First-principles data

Pb2ZrTiO6 (space group Pmm2), started as Pmm2; SevenNet-l3i5 (machine-learned potential); volume: 14 Å³ per atom
Mg₂Fe₉ZnO₁₆ (space group C222); PBE+U; volume: 11 Å³ per atom
SrZn₂N₂ (space group P3̄m1); PBE; volume: 14 Å³ per atom
MoAl (space group R3̄m); PW91; volume: 16 Å³ per atom
CdS (space group P6₃mc); r2SCAN; volume: 25 Å³ per atom [measured: CdS (F-43m): volume = 24.81 Å³/atom (diffraction)]
K2GeF6 (space group P-3m1), -1.5% uniaxial strain along [0001]; LDA; volume: 13 Å³ per atom [measured: unstrained K2GeF6 (P-3m1): volume = 14.13 Å³/atom (diffraction)]
Cd₂SnCuO₄ (space group P4mm); MACE-MPA-0 (machine-learned potential) (remark: doubtful: it relaxed to a cell whose proportions differ from the given one's by over 8%); volume: 14 Å³ per atom
LaNbO₄ (space group P4̄m2), under an applied pressure of 8 GPa; PBEsol; volume: 12 Å³ per atom [measured: LaNbO4 (C2/c) at ambient pressure: volume = 13.95 Å³/atom (diffraction)]
HfZr2NbN4 (space group R3m), +0.75% uniaxial strain along [0001]; MACE-MPA-0 (machine-learned potential); volume: 12 Å³ per atom
Pt₃NiSi₄ (space group Pm), -1% isotropic strain within the (001) plane; PBE; volume: 14 Å³ per atom
CoNiGeSi (space group Pmn21), -2.4% biaxial strain in the (001) plane; LDA; volume: 12 Å³ per atom
AlB₃N₃P (space group Pmm2); PBE+D3(BJ); volume: 11 Å³ per atom
C15 TaV2 (space group Fd-3m), -1.5% uniaxial strain along [001]; PET-MAD-S 1.6 (machine-learned potential); volume: 15 Å³ per atom [measured: unstrained TaV2 (Fd-3m): volume = 15.29 Å³/atom (diffraction)]
ordered Mg₀.₇₅Zn₀.₂₅O (space group Pm3̄m), +1.6% isotropic strain within the (001) plane; PET-MAD-S 1.6 (machine-learned potential); volume: 10 Å³ per atom
VSnS₄ (space group Cmmm), under an applied pressure of 0.5 GPa; PET-OMat-S (machine-learned potential); volume: 21 Å³ per atom
t-Te, -2% isotropic strain within the (0001) plane; CHGNet 0.3.0 (machine-learned potential) (remark: doubtful: it relaxed to a cell whose proportions differ from the given one's by over 8%); volume: 37 Å³ per atom [measured: unstrained Te (P3221): volume = 33.77 Å³/atom (diffraction)]
Sn₅SiGe₆ (space group P3m1), +1% isotropic strain within the (112̄0) plane; PBEsol; volume: 28 Å³ per atom
Ta₁₁V₂Fe₆Co₇ (space group R3̄m); PBE; volume: 14 Å³ per atom
Ga₂AlSb₃ (space group P3m1); PBEsol; volume: 29 Å³ per atom
ZnSiN₂ (space group R3m); LDA; volume: 10 Å³ per atom
FeSn₂ (space group P4/mmm); RPBE; volume: 21 Å³ per atom [measured: FeSn2 (I4/mcm): volume = 18.97 Å³/atom (diffraction)]
Fe₁₄CoNi (space group Cmmm), +1% isotropic strain within the (001) plane; PBEsol; volume: 11 Å³ per atom
Hf2ZrS6 (space group P-3m1); PBE+D3(BJ); volume: 22 Å³ per atom
Sc₃InGa₂N₆ (space group C2/c); r2SCAN; volume: 11 Å³ per atom
ZnIn₂ (space group I4/mcm); PET-OMAD-S (machine-learned potential); volume: 22 Å³ per atom
YGaN₂ (space group P3̄m1); PBEsol; volume: 12 Å³ per atom
WNiSi₄ (space group C2/m); LDA; volume: 14 Å³ per atom
orthorhombic PdS2 (space group Pbca); rVV10; volume: 20 Å³ per atom [measured: volume = 18.99 Å³/atom (diffraction)]
GeSnSTe (space group Amm2); rev-vdW-DF2; volume: 26 Å³ per atom
CuAu-ordered Ga₀.₅Al₀.₅N; PBE+D3(BJ); volume: 11 Å³ per atom
AlN (space group P-6m2); optB88-vdW; volume: 12 Å³ per atom [measured: AlN (P63mc): volume = 10.43 Å³/atom (diffraction)]
InCo₃BiS₂ (space group R3̄m), -3% isotropic strain within the (0001) plane; MACE-MPA-0 (machine-learned potential); volume: 16 Å³ per atom